Compound  Symmetry  Theory  Result  measured
LuPtGe  No. 62  r2SCAN meta-GGA  incompressibility 141 GPa  -
VSb3(PO4)6  No. 1  r2SCAN+U  stiffness coefficient c44 59.0 GPa; stiffness coefficient c55 57.4 GPa; stiffness coefficient c66 57.1 GPa; stiffness coefficient c14 -7.6 GPa; stiffness coefficient c15 -0.6 GPa; stiffness coefficient c16 0.5 GPa  -
Na6Cu9(PO4)8  P-1  r2SCAN+U  magnetisation μ0M 0.019 T  -
Bi2Cu2HfO4S2  No. 139  r2SCAN meta-GGA  B/G ratio 2.22; compressional wave velocity 4.73 km s⁻¹; transverse wave speed cT 2.51 km s⁻¹; average elastic wave velocity vm 2.80 km s⁻¹; Debye temperature TD 343 K; theoretical minimum κL 0.91 W/(m·K)  -
Ba8AuBi5  No. 82  r2SCAN+rVV10  mean Bader charge on barium atoms 1.24 e; mean Bader charge on gold atoms -1.01 e; mean Bader charge on bismuth atoms -1.78 e  -
Ca2MgAu3Ge4  P-4m2  r2SCAN meta-GGA  Fermi-level density of states 0.31 per eV per atom  -
Cu2SbAs  No. 38  r2SCAN meta-GGA  Cu 3d orbital occupancy per atom 9.7; copper 3d band centre (filled states only, Fermi level at zero) -3.37 eV; Sb 5s orbital occupancy per atom 1.8; antimony 5s band centre (filled states only, Fermi level at zero) -9.38 eV; Sb 5p orbital occupancy per atom 3.5; antimony 5p band centre (filled states only, Fermi level at zero) -3.52 eV  -
α-tungsten diphosphide  -  r2SCAN meta-GGA  shear modulus of elasticity 126 GPa; Young's modulus of elasticity 312 GPa; negative ratio of transverse to axial strain 0.24; mass density 9.25 g cm⁻³; incompressibility K 196 GPa; universal anisotropy 0.54  density = 9.3 g/cm³ (α); WP2 (Cmc21): bulk modulus = 234 GPa (equation-of-state fit to compression data)
Ni4GeSi  No. 62  r2SCAN meta-GGA  real part ε1 of the complex permittivity for 633 nm light -0.92; imaginary dielectric function ε2(633 nm) 23  -
SrPdCuGa2  No. 119  r2SCAN meta-GGA  interband contribution to ε2 at 3 eV 5.2; interband contribution to ε2 at 5 eV 5.7  -
Li2HfS3  C2/m  r2SCAN meta-GGA  mean Bader charge on lithium atoms 0.91 e; mean Bader charge on hafnium atoms 2.28 e; mean Bader charge on sulfur atoms -1.36 e  -
SrHf(PO4)2  C2/m  r2SCAN meta-GGA  mean Bader charge on strontium atoms 1.73 e; mean Bader charge on hafnium atoms 2.83 e; mean Bader charge on phosphorus atoms 3.89 e; mean Bader charge on oxygen atoms -1.54 e  -
MgTaPt2  No. 123  r2SCAN meta-GGA  incompressibility 178 GPa  -
scheelite-type ScVO4  I41/a  r2SCAN meta-GGA  theoretical minimum vertical gap between the valence and conduction bands 2.77 eV  ScVO4 (I41/amd): optical gap = 3.49 eV (77 K, lowest band of the luminescence excitation spectrum)
C8H8CuF6N4Sb  No. 2  r2SCAN+rVV10  energy separation ΔE to the next valence band 0.12 eV  -
MgZr3O  Cmcm  r2SCAN meta-GGA  zirconium 4d density of states at the Fermi energy per eV per zirconium atom 0.78; oxygen 2p density of states at the Fermi energy per eV per oxygen atom 0.054  -
LaMg5Ga3  No. 63  r2SCAN meta-GGA  avg. Bader vol. (La) 27.7 Å³; avg. Bader vol. (Mg) 7.9 Å³; avg. Bader vol. (Ga) 45.3 Å³  -
RbK2ZnCl5  No. 140  r2SCAN+rVV10  density of states effective mass for electrons 0.47 m_0; Nc at 300 K 8.2e+18 per cm³; energy of the next conduction band above the lowest one 1.34 eV; hole effective mass mp* 4.7 m_0; DOS effective mass m*_DOS (holes) 3.7 m_0; VB effective density of states at 300 K 1.8e+20 per cm³  -
CuHg2AlS4  No. 82  r2SCAN meta-GGA  electron effective mass in the ab plane 0.12 m_0; electron effective mass along c 0.15 m_0  -
KSbO3-type Bi3Ir3O11  -  r2SCAN meta-GGA  Fermi-level density of states 0.20 per eV per atom  -
C15H10CdO6  No. 13  r2SCAN+rVV10  formation energy per atom -0.41 eV per atom  -
TiCoAl2  No. 63  r2SCAN meta-GGA  plasma energy ħω_p 3.64 eV; r.m.s. Fermi speed 3.67 ×10⁵ m/s; product of resistivity and mean free path 14.6 ×10⁻¹⁶ Ω m²; minimum plasma frequency 2.84 eV; maximum plasma frequency 4.08 eV; resistivity × MFP along the best axis 11.9 ×10⁻¹⁶ Ω m²  -
Sr2InZrS5  No. 36  r2SCAN meta-GGA  theoretical minimum vertical gap between the valence and conduction bands 0.15 eV  -
RbBrF2  No. 166  r2SCAN shifted to the HSE06 gap  long-wavelength refractive index 1.51; clamped-ion dielectric permittivity ε(∞) 2.28; refractive index at 589 nm 1.53; birefringence Δn at long wavelengths 0.307; optical birefringence at 589 nm 0.332; Abbe number (νd) 41  -